At the LDA level, MnCo3 [P-6m2] (remark: doubtful) shows a formation energy of -0.03 eV/atom.
According to GFN1-xTB (tight binding), Ru [Fm-3m] has a longitudinal speed of sound in a polycrystal of 5.877 km/s, a transverse speed of sound in a polycrystal of 3.527 km/s and an elastic Debye temperature of 481.4 K. Experiment gives Ru (P63/mmc) a longitudinal speed of sound of 6728 m/s (polycrystal, 293 K) and a transverse speed of sound of 3.93 km/s (single crystal, 295 K). Experiment gives Ru (hexagonal, P63/mmc) a Debye temperature of 600 K.